DFT results

PBEsol predicts that MnNi in Pm-3m, No. 221 (lattice parameters set to BeNi values) has a density of states within about 0.2 eV of the Fermi energy of 1.586 states/eV per atom, a mean magnitude of the group velocity on the Fermi surface of 2.949 10⁵ m/s, a spin polarization near E_F of -28.08 % and a largest local spin magnetic moment μ_spin of 0.611 Bohr magnetons.
PBE gives Ge2N4Si in Cc, No. 9 (under biaxial strain of -3% in the (010) plane) an electron effective mass m* of 0.32 m_0.
r²SCAN gives a sheet of AsBrW (ε_biax = +1% in plane) an average distance from each atom to its closest neighbor of 2.588 Å, a vertical distance between the top and bottom atoms of 3.498 Å, a shortest W–X distance (X in the first shell) of 2.570 Å and a longest W bond length in the first coordination shell of 2.623 Å.
SevenNet-l3i5 (machine-learned potential) predicts that Bi2HgO6 in P42/mnm, No. 136 has a formation energy per atom of -0.63 eV per atom.
MACE-MPA-0 (machine-learned potential) predicts that AlBN6Sc4 in P3m1, No. 156 has an average volume per atom of 12.6 Å³ per atom.
HSEsol gives BrCu2I in Pmc21, No. 26 a calculated smallest valence-to-conduction band gap at the same k-point of 2.219 eV.
r²SCAN+D3(BJ) gives BrClCs2I4Sn in I4mm, No. 107 a formation energy per atom of -1.47 eV per atom.
PBEsol predicts that In2N4ScY in R-3m, No. 166 has an average volume per atom of 12.6 Å³ per atom.
LDA gives wurtzite CdTe in P63mc (+1% biaxial strain in the (0001) plane) an energy difference ΔE with respect to the unstrained lattice of 1.483 meV per atom and an avg. in-plane stress (+ = tension) of 0.806 GPa.
HSE06 predicts that Mo2S3Se in P2/m, No. 10 has a calculated E_gap of 1.24 eV. In experiments on Mo2S3Se (alloy, P63/mmc), the optical gap is 1.79 eV (1 layer, photoluminescence).
PBEsol predicts that Pb5Zr3Ti2O15 in Cm (-1% uniaxial strain along [100]) has an a of 17.06 Å, a b lattice parameter of 5.776 Å, a unit-cell parameter c of 7.123 Å, a ρ of 8.023 g/cm³, an average distance from each atom to its closest neighbor of 2.039 Å and a shortest Pb–X distance (X in the first shell) of 2.377 Å.
PET-OMat-S (machine-learned potential) predicts that NbO5Ta in P2/m, No. 10 (under +1.5% shear between [001] and [010]) has an energy difference ΔE with respect to the unstrained lattice of -0.037 meV per atom and a shear stress component of 0.545 GPa.